DFT results

crystal & space group & case & method & remark & calculated bandgap energy [eV] & observed \\
\hline
K6MnO4 & P63mc & spins alternating (0001) planes & hybrid DFT (HSE06) & - & 1.5 & - \\
TaLaO₄ & P4̄m2 & in the unit cell of LuTaO₄ & DFT-LDA & - & 1.3 & - \\
GaAl2Sb3 & P3m1 & - & DFT (PBEsol) & - & 0.5 & - \\
Ti₂HfBa₃O₉ & P4/mmm & at 9 GPa & DFT (PBE) & - & 1.9 & - \\
FeSe & - & 2D slab, uniaxially strained by -2% along a shortest lattice vector & DFT (PBE) & doubtful & 0.0 & - \\
ordered GaTe₀.₅S₀.₅ & Fmmm & - & hybrid DFT (HSE06) & - & 0.3 & - \\
hexagonal MgRbF₃ & P6₃/mmc & - & DFT (PBEsol) & - & 6.8 & - \\
Al₅PtCo & Cm & - & DFT (PBE) & - & 0.0 & - \\
tetragonal HfO₂ & - & - & GW (G₀W₀@PBE) & - & 6.3 & HfO2 (phase not stated): band gap 6.0 eV \\
ordered In₀.₅Al₀.₅P & P4̄m2 & (001) plane strained biaxially by +2%, remaining dimensions unchanged & DFT (PBEsol) & - & 1.3 & In0.5Al0.5P (alloy, F-43m): smallest direct gap 2.69 eV (film, 5 K) \\
AlP & P6₃mc & in the unit cell of AlAs & hybrid DFT (HSE06) & - & 2.9 & unstrained AlP (phase not stated): band gap 2.45 eV (approximate) \\
LaMg₇ & P4/mmm & ε_biax = +1% in the (001) plane & PBE+SOC & - & 0.0 & - \\
SiBr₄ & P2₁/c & (100) plane strained biaxially by +1.5%, remaining dimensions unchanged & HSE06@PBE & - & 5.3 & - \\
bulk Janus 3R-MoSSe & - & - & PBE+D3(BJ) & - & 0.7 & MoSSe (P3m1): band gap 1.96 eV (film, 1 layer, 13 K, scanning tunnelling spectroscopy) \\
ordered Hg₀.₄Zn₀.₆S₀.₈Se₀.₂ & R3m & in the unit cell of Cd₂Zn₃S₄Se & hybrid DFT (HSE06) & - & 1.4 & - \\
hexagonal Na3Sb & P63/mmc & +1.6% biaxial strain in the (0001) plane, other dimensions held & HSE06@PBE & - & 1.0 & Na3Sb (hexagonal, P63/mmc): band gap 1.1 eV (n-type photocathode) \\
Ge₂Sn & Imm2 & - & DFT (r2SCAN) & - & 0.0 & - \\
Zn₃CaO₄ & I4̄2m & -0.5% [100] uniaxial strain & DFT (PBEsol) & - & 1.5 & - \\
Si5C3Ge2 & I-4m2 & +0.8% biaxial strain in the (001) plane & DFT (PBEsol) & - & 0.0 & - \\
C & Ia3̄ & ε_biax = +2.4% in the (110) plane & PBE0@PBE & - & 4.4 & unstrained C (diamond, Fd-3m): band gap 5.47 eV \\
TiTaC2 & R-3m & -0.5% biaxial strain in the (0001) plane & DFT (PBE) & - & 0.0 & - \\
α-BeBr₂ & - & -1.2% [001] uniaxial strain & DFT-LDA & - & 4.9 & - \\
cubic SnSrO₃ & - & at 10 GPa & GW (G₀W₀@PBE) & - & 4.0 & SnSrO3 (Pnma) at ambient pressure: band gap 4.1 eV \\
ordered Sn₀.₂₅Si₀.₇₅ & P4̄m2 & +0.75% [110] uniaxial strain & DFT (PBE) & - & 0.2 & - \\